Computed values

HSE06 gives Na2InSbI5Br in P1 a calculated E_gap of 1.75 eV.
rVV10 predicts that Pt5Se6Te4 in P3m1 (at 1 GPa) has a lowest optical phonon frequency at Γ (imaginary shown as negative) of 22.16 cm-1.
HISS gives BaAl2S4 in I422 a second-order elastic constant C33 of 113.8 GPa, a second-order elastic constant C44 of 21.19 GPa, a ν_VRH of 0.253, a longitudinal wave speed cL in a polycrystal of 4.677 km/s, a S-wave velocity of the polycrystalline material of 2.689 km/s and a Debye temperature ΘD from the average sound velocity of 302.3 K.
LAK gives Mg3HfTi2N6 in C2/m a hole conductivity effective mass (directional harmonic mean) of 0.461 m0.
PBEsol gives TiTaInC in P-6m2 a bulk modulus B0 of 167 GPa.
PBEsol gives TiWGeSi3 in C2 a lowest optical phonon frequency at Γ (imaginary shown as negative) of 144.9 cm-1, an e-ph coupling constant of 0.366 and a 300 K electron mean free path of 7.151 nm.
AM05 predicts that HfPtPdCu in I-4m2 (+0.8% biaxial strain in the (001) plane) has an average volume per atom of 15.1 Å3/atom.
PBEsol gives NbCr2Si in Ama2 a lowest optical phonon frequency at Γ (imaginary shown as negative) of 182.4 cm-1.
rev-vdW-DF2 predicts that In2SSe2 in I41md (remark: doubtful: it includes the strain energy of another functional's geometry) has an E_form of -0.48 eV atom⁻¹.
HSE06 gives Ba2Cd2Au4ZnAg in C222 a calculated E_gap of 0.00 eV.
N12 gives MgAlGaSnAs4 in I-4 (at 1 GPa) a calculated E_gap of 0.88 eV.
PBEsol gives Si3GeSn2 in I-4m2 (+2% biaxial strain in the (001) plane) (remark: without LO-TO splitting) a highest phonon wavenumber at q = 0 (without LO–TO splitting) of 350 cm-1.
r2SCAN predicts that antiperovskite Mn3AgN (remark: not the ground state) has a near-Fermi-level density of states (DOS, window half-width ≈ 0.2 eV) of 0.245 states/eV per atom, a spin polarization near the Fermi level of -21.09 % and a maximum spin magnetic moment on a single atom of 3.473 μB. Experiment gives Mn3AgN (Pm-3m) an ordered moment of 3.1 μB (powder, for Mn, 4.2 K, neutron diffraction).
r2SCAN predicts that ordered Mg0.5Zn0.5Se in P-4m2 has a ΔE_mix vs. F-43m ZnSe and F-43m MgSe of 15.61 meV atom⁻¹.
HSE06+D3(BJ) predicts that YBr3 in R-3 has an average volume per atom of 33.0 Å3/atom.
PBEsol predicts that InGaAlBP4 in I-4 has an average volume per atom of 18.8 Å3/atom.
Stillinger-Weber (force field) predicts that ordered Hg0.4Zn0.6S0.4Te0.6 in R3m (remark: without LO-TO splitting) has a highest phonon wavenumber at q = 0 (without LO–TO splitting) of 402 cm-1.
r2SCAN predicts that BaVN3 in Cmcm (at 4 GPa) has a lowest optical phonon frequency at Γ (imaginary shown as negative) of -392.3 cm-1.
r2SCAN predicts that Ba2H2BrI in P4mm has an average volume per atom of 27.7 Å3/atom.
SCAN+rVV10 gives NbRh in P4/mmm (+3.6% shear strain between [100] and [001]) a near-Fermi-level density of states (DOS, window half-width ≈ 0.2 eV) of 0.763 states/eV per atom, a mean Fermi speed of 6.402 10⁵ m/s, an energy difference ΔE with respect to the unstrained lattice of 7.463 meV atom⁻¹ and a τ of 4.270 GPa.
r2SCAN predicts that ordered NaLiZnSe0.5S1.5 in Cm has an E_form of -1.23 eV atom⁻¹.
PBEsol predicts that RbGaGe in P63/mmc (remark: doubtful: the gap is so narrow that the bands may be crossed or inverted) has a calculated Eg^dir of 0.130 eV.
WC predicts that SnSi3 in P-4m2 (at 1 GPa) (remark: doubtful: the gap is so narrow that the bands may be crossed or inverted) has a calculated E_gap of 0.09 eV.
HSE06 predicts that Mo2RhIr in Pmmm (remark: doubtful: it includes the strain energy of another functional's geometry) has an E_form of -0.30 eV atom⁻¹.